Computed values

FeSi2 (Cmce)
functional: PET-OMAD-S (machine-learned potential)
atomic volume: 12 Å³/atom
observed: volume 12.54 Å³/atom (diffraction)

Ru5CuAl6 (Cmmm)
functional: GGA-PBEsol
formation enthalpy: -0.6 eV atom⁻¹

TaTiPt₁₀ (C2/m, #12)
functional: EAM (force field)
VRH shear modulus G: 45.57 GPa
modulus of elasticity (Hill average): 128.3 GPa
Hill-averaged Poisson ratio: 0.408
v_L (polycrystal): 3.882 km/s
isotropic aggregate V_S: 1.528 km/s
Debye temperature from elastic constants: 207.0 K

Pb₃STe₂ (Immm, #71), (010) biaxial strain, ε_∥ = +3%, ε_⊥ = 0
functional: HSE
remark: doubtful
conduction-band effective mass: 0.17 m_e

TlGaSSe (P3m1), +2.25% uniaxial strain along [1-100], other dimensions held
functional: HSE06+D3
computed min. direct gap: 0.820 eV
strain energy per atom: 2.930 meV/atom
uniaxial stress (tension positive): 1.679 GPa

MoCoPt6 (P4/mmm)
functional: r2SCAN-L
remark: not the ground state; doubtful: it includes the strain energy of another functional's geometry
formation enthalpy: -0.1 eV atom⁻¹

Bi₂Si₃O₉ (P6₃/m, #176), (10-10) plane strained biaxially by -0.75%
functional: r²SCAN
conduction-band effective mass: 0.88 m_e

Ni₂Fe (P2/m, #10), +3.6% [010]/[001] shear strain
functional: r²SCAN
D(E) averaged from about 0.2 eV below to about 0.2 eV above E_F: 0.751 states/eV per atom
spin polarization near the Fermi level: -64.70 %
maximum site-projected spin moment: 2.936 Bohr magnetons

FeCoSi (Pnma, #62), (010) biaxial strain, ε_∥ = +2.4%, ε_⊥ = 0
functional: HSE
D(E) averaged from about 0.4 eV below to about 0.4 eV above E_F: 0.324 states/eV per atom
spin polarization near the Fermi level: -37.41 %
maximum site-projected spin moment: 2.912 Bohr magnetons

DyAgCu₄ (F-43m, #216)
functional: PBEsol+SOC
D(E) averaged from about 0.2 eV below to about 0.2 eV above E_F: 1.506 states/eV per atom
maximum site-projected spin moment: 4.605 Bohr magnetons
magnitude of the largest atomic orbital magnetic moment: 2.961 Bohr magnetons

L11 PtCu, (10-10) biaxial strain, ε_∥ = +1.6%, ε_⊥ = 0
functional: GGA-PBEsol
D(E) averaged from about 0.2 eV below to about 0.2 eV above E_F: 0.434 states/eV per atom
⟨v_F⟩: 7.300 10⁵ m/s
strain energy per atom: 10.13 meV/atom
average in-plane stress (σ_xx + σ_yy)/2 (tensile > 0): 7.541 GPa

Ti₂FePtNi₄Pd₄ (P1, #1)
functional: GGA-PBEsol
atomic volume: 13 Å³/atom

AuSbO₂ (R-3m, #166), (0001) plane strained biaxially by -1%
functional: HSE
computed min. direct gap: 2.529 eV

Cs₃VO₂S₂ (Imm2, #44)
functional: PET-MAD-S 1.6 (machine-learned potential)
atomic volume: 32 Å³/atom

portlandite CaH₂O₂
functional: r2SCAN+rVV10
atomic volume: 10 Å³/atom
observed: volume 10.96 Å³/atom (diffraction)

Pb₃GeSi₁₀ (R3m, #160)
functional: r²SCAN
computed band gap E_g: 0.0 eV

SrCu₂S₄ (I4₁/a, #88)
functional: MACE-MPA-0 (machine-learned potential)
atomic volume: 22 Å³/atom

Li4NiPtSe4 (Cm)
functional: SevenNet-l3i5 (machine-learned potential)
lowest optical phonon frequency at Γ (imaginary shown as negative): 22.99 1/cm

Pb₆CdSe₇ (I4/mmm, #139)
functional: PET-OMat-S (machine-learned potential)
VRH shear modulus G: 21.95 GPa
modulus of elasticity (Hill average): 55.87 GPa
c11: 69.63 GPa
c12: 41.47 GPa
c13: 11.45 GPa
c33: 100.9 GPa

GaP (R-3m, #166)
functional: GGA-PBEsol
atomic volume: 20 Å³/atom
observed: GaP (F-43m): volume 20.24 Å³/atom (diffraction)

C₆H₈I₄Hg₂N₂ (P-1, #2), at a pressure of 2 GPa
functional: r2SCAN+D3(BJ)
lattice parameter along the a axis: 4.241 Å
cell length b: 7.901 Å
c lattice constant: 10.67 Å
D_calc: 4.932 g/cm³
average nearest-neighbor distance: 1.562 Å
shortest C–X distance (X in the first shell): 1.084 Å

MoCo2NiSi5 (Cm)
functional: LDA
D(E) averaged from about 0.2 eV below to about 0.2 eV above E_F: 0.144 states/eV per atom

Ag2HgSnS4 (Ama2)
functional: TASK
hole effective mass m_h* harmonically averaged over directions: 0.392 m_e

C₄H₂N₁₀O₇ (Pc, #7), at a pressure of 6 GPa
functional: rVV10
remark: doubtful
conduction-band effective mass: 3.56 m_e

AgCd₂GaTe₄ (I-42m, #121)
functional: MACE-MPA-0 (machine-learned potential)
B_0: 34 GPa

PbSe (Pm-3m, #221)
functional: rSCAN
formation enthalpy: -0.4 eV atom⁻¹
observed: PbSe (Fm-3m): formation enthalpy -102.9 kJ/mol (298 K)

In4PAs3 (Amm2)
functional: GGA-PBEsol
formation enthalpy: -0.2 eV atom⁻¹

Y2Co4Si3P (P4mm), +1% uniaxial strain along [110]
functional: PET-OMat-S (machine-learned potential)
strain energy per atom: 0.967 meV/atom
uniaxial stress (tension positive): 2.074 GPa

Ru₅NiCu₄ (P3m1, #156)
functional: SevenNet-0 (machine-learned potential)
B_0: 180 GPa

CuSn₃O₄ (P4mm, #99)
functional: r2SCAN+rVV10
atomic volume: 16 Å³/atom

Nb6GaSn (Pm-3)
functional: SCAN
D(E) averaged from about 0.2 eV below to about 0.2 eV above E_F: 1.479 states/eV per atom

LaCo (P6₃/mmc, #194), (0001) biaxial strain, ε_∥ = +1%, ε_⊥ = 0
functional: PBEsol+SOC
D(E) averaged from about 0.2 eV below to about 0.2 eV above E_F: 0.698 states/eV per atom
maximum site-projected spin moment: 0.718 Bohr magnetons
magnitude of the largest atomic orbital magnetic moment: 0.028 Bohr magnetons